DFT results

When Pb₂SnTi₃O₉ (P4/mmm) is calculated with DFT-PBEsol, the lattice parameter a is 3.913 Å, the lattice constant c is 11.74 Å, the mass density is 7.580 g cm⁻³ and the avg. NN distance rNN is 2.116 Å. When ordered Sn₀.₅Ge₀.₅ (P3m1) ((0001)-plane biaxial strain: +1%) is calculated with DFT-r2SCAN, the lattice parameter a is 4.360 Å, the lattice constant c is 14.27 Å, the mass density is 5.410 g cm⁻³, the avg. NN distance rNN is 2.613 Å, the minimum first-shell coordination distance d_min of Ge is 2.494 Å and the d_max from Ge to its first coordination shell is 2.667 Å. Measurements on unstrained Ti5Ge3 (Mn5Si3 type (D8_8), P63/mcm) find a = 7.552, c = 5.234 Å (X-ray diffraction). When Ti5Ge3 (P63/mcm) (-1% biaxial strain in the (11-20) plane) is calculated with DFT-PBEsol, the lattice parameter a is 7.459 Å, the lattice constant c is 5.096 Å, the mass density is 6.134 g cm⁻³, the avg. NN distance rNN is 2.555 Å, the minimum first-shell coordination distance d_min of Ge is 2.549 Å and the d_max from Ge to its first coordination shell is 3.051 Å. When CrTaS₄ (P-6m2) (pressure: 0.5 GPa) is calculated with rev-vdW-DF2, the lattice parameter a is 3.187 Å, the lattice constant c is 11.95 Å, the mass density is 5.707 g cm⁻³, the avg. NN distance rNN is 2.387 Å, the minimum first-shell coordination distance d_min of Cr is 2.328 Å and the d_max from Cr to its first coordination shell is 2.328 Å. Measurements on La2Co3 (Cmce) find a = 4.853, b = 10.35, c = 7.801 Å (on the paper's own axes). When La₂Co₃ (Cmce) ((001)-plane biaxial strain: -1%) is calculated with DFT-PBEsol, the lattice parameter a is 4.645 Å, the b-axis lattice constant is 10.03 Å, the lattice constant c is 7.779 Å, the mass density is 8.334 g cm⁻³, the avg. NN distance rNN is 2.560 Å and the minimum first-shell coordination distance d_min of La is 2.866 Å. When TaNbO₅ (P2/m) ((001)-plane biaxial strain: +0.75%) is calculated with DFT-PBE, the lattice parameter a is 5.799 Å, the b-axis lattice constant is 3.628 Å, the lattice constant c is 12.01 Å, the mass density is 4.653 g cm⁻³, the avg. NN distance rNN is 1.866 Å and the minimum first-shell coordination distance d_min of O is 1.808 Å. Measurements on GeTe (Fm-3m) find a = 6 Å (cubic rock-salt) and a density of 6.14 g/cm³ (halite). When cubic GeTe (Fm-3m) is calculated with DFT-PBEsol, the lattice parameter a is 5.902 Å, the mass density is 6.470 g cm⁻³ and the avg. NN distance rNN is 2.951 Å. When GeSiCSn (Pm) ((010)-plane biaxial strain: -1%) is calculated with DFT-PBEsol, the lattice parameter a is 6.633 Å, the b-axis lattice constant is 3.298 Å, the lattice constant c is 6.694 Å, the mass density is 5.380 g cm⁻³, the avg. NN distance rNN is 2.092 Å and the minimum first-shell coordination distance d_min of Si is 1.836 Å. We ran PBE+U on Ni3SnTeO8 (Fdd2) and found that its lattice parameter a is 5.400 Å, its b-axis lattice constant is 10.22 Å and its lattice constant c is 22.75 Å. Experiment gives unstrained BiOBr (PbFCl type, P4/nmm) a = 3.926, c = 8.103 Å (298 K). Experiment gives unstrained BiOBr (tetragonal, E0_1 type, P4/nmm) a density of 8.082 g/cm³. We ran PBE+D3(BJ) on PbFCl-type BiOBr ((001)-plane biaxial strain: +1.6%) and found that its lattice parameter a is 3.999 Å, its lattice constant c is 7.892 Å, its mass density is 8.022 g cm⁻³, its avg. NN distance rNN is 2.637 Å, its minimum first-shell coordination distance d_min of Br is 3.204 Å and its d_max from Br to its first coordination shell is 3.999 Å. We ran DFT-PBE on RuNiAl3 (I4mm) and found that its lattice parameter a is 3.086 Å, its lattice constant c is 14.05 Å, its mass density is 5.972 g cm⁻³ and its avg. NN distance rNN is 2.533 Å. We ran DFT-PBE on PtPdNi₂Si₄ (Pm) and found that its lattice parameter a is 5.411 Å, its b-axis lattice constant is 3.473 Å, its lattice constant c is 5.874 Å, its mass density is 7.991 g cm⁻³, its avg. NN distance rNN is 2.362 Å and its conventional unit cell angle β is 90.04 degrees. Measurements on unstrained BN (phase not stated) find a density of 2.27 g/cm³ (theoretical density). Measurements on unstrained BN (α, hexagonal, P-6m2) find a = 2.504, c = 6.661 Å. We ran r2SCAN+rVV10 on BN (P-6m2) (+3% biaxial strain in the (0001) plane) and found that its lattice parameter a is 2.577 Å, its lattice constant c is 6.457 Å, its mass density is 2.219 g cm⁻³, its avg. NN distance rNN is 1.488 Å, its minimum first-shell coordination distance d_min of N is 1.488 Å and its d_max from N to its first coordination shell is 1.488 Å. We ran DFT-PBE on ScIn₂GaO₆ (R3) ((0001)-plane biaxial strain: -1%) and found that its lattice parameter a is 5.353 Å, its lattice constant c is 14.51 Å, its mass density is 6.091 g cm⁻³, its avg. NN distance rNN is 2.061 Å, its minimum first-shell coordination distance d_min of In is 2.118 Å and its d_max from In to its first coordination shell is 2.315 Å. As measured, TlPO3 (P-421c) has a = 7.635, c = 11.087 Å. We ran DFT-PBEsol on TlPO₃ (P-42₁c) and found that its lattice parameter a is 7.580 Å, its lattice constant c is 11.07 Å, its mass density is 5.916 g cm⁻³, its avg. NN distance rNN is 1.774 Å, its minimum first-shell coordination distance d_min of P is 1.497 Å and its d_max from P to its first coordination shell is 1.626 Å. When TiTaSi4 (F222) (-2% biaxial strain in the (010) plane) is calculated with DFT-r2SCAN, the lattice parameter a is 4.692 Å, the b-axis lattice constant is 8.353 Å, the lattice constant c is 8.417 Å, the mass density is 6.870 g cm⁻³, the avg. NN distance rNN is 2.488 Å and the minimum first-shell coordination distance d_min of Si is 2.466 Å. When PdPtTe₂ (Pmmm) (+3% uniaxial deformation along [001]) is calculated with DFT-PBEsol, the lattice parameter a is 3.917 Å, the b-axis lattice constant is 3.868 Å, the mass density is 8.747 g cm⁻³, the avg. NN distance rNN is 2.610 Å, the minimum first-shell coordination distance d_min of Pd is 2.620 Å and the d_max from Pd to its first coordination shell is 2.620 Å. We ran DFT-PBEsol on CoAg₂Al (P3m1) (pressure: 5 GPa) and found that its lattice parameter a is 2.769 Å, its lattice constant c is 8.468 Å, its mass density is 8.906 g cm⁻³, its avg. NN distance rNN is 2.535 Å, its minimum first-shell coordination distance d_min of Co is 2.381 Å and its d_max from Co to its first coordination shell is 2.769 Å. We ran DFT-PBEsol on Mn₂FeNi₃ (Pmmm) (-3% uniaxial deformation along [100]) and found that its lattice parameter a is 2.359 Å, its b-axis lattice constant is 3.631 Å, its lattice constant c is 7.260 Å, its mass density is 9.127 g cm⁻³, its avg. NN distance rNN is 2.359 Å and its minimum first-shell coordination distance d_min of Fe is 2.359 Å. When NbW₃S₃Se₅ (Cm) (-1% uniaxial deformation along [001]) is calculated with PBE+D3(BJ), the lattice parameter a is 25.60 Å, the b-axis lattice constant is 3.275 Å, the lattice constant c is 5.599 Å, the mass density is 8.219 g cm⁻³, the avg. NN distance rNN is 2.466 Å and the minimum first-shell coordination distance d_min of S is 2.405 Å. In experiments on TiO2 (tetragonal 4/mmm), the density is 4250 kg/m³ (single crystal). When TiO₂ (P6₂22) is calculated with DFT-PBE, the lattice parameter a is 5.756 Å, the lattice constant c is 6.324 Å, the mass density is 2.192 g cm⁻³, the avg. NN distance rNN is 1.822 Å and the shortest interatomic distance involving Ti is 1.822 Å. When WTaSe₃Te (P3m1) is calculated with PBE+D3(BJ), the lattice parameter a is 3.395 Å, the lattice constant c is 12.98 Å, the mass density is 9.348 g cm⁻³, the avg. NN distance rNN is 2.597 Å, the minimum first-shell coordination distance d_min of Se is 2.556 Å and the d_max from Se to its first coordination shell is 2.569 Å. When WSiC₂ (P6₃mc) (-1.5% uniaxial deformation along [0001]) is calculated with DFT-PBE, the lattice parameter a is 3.118 Å, the lattice constant c is 11.12 Å, the mass density is 8.373 g cm⁻³, the avg. NN distance rNN is 1.936 Å, the minimum first-shell coordination distance d_min of Si is 1.883 Å and the d_max from Si to its first coordination shell is 1.940 Å. We ran DFT (LDA) on CoNi₄Si₁₀ (R-3m) and found that its lattice parameter a is 3.772 Å, its lattice constant c is 46.21 Å, its mass density is 5.027 g cm⁻³, its avg. NN distance rNN is 2.291 Å, its minimum first-shell coordination distance d_min of Ni is 2.296 Å and its d_max from Ni to its first coordination shell is 2.359 Å.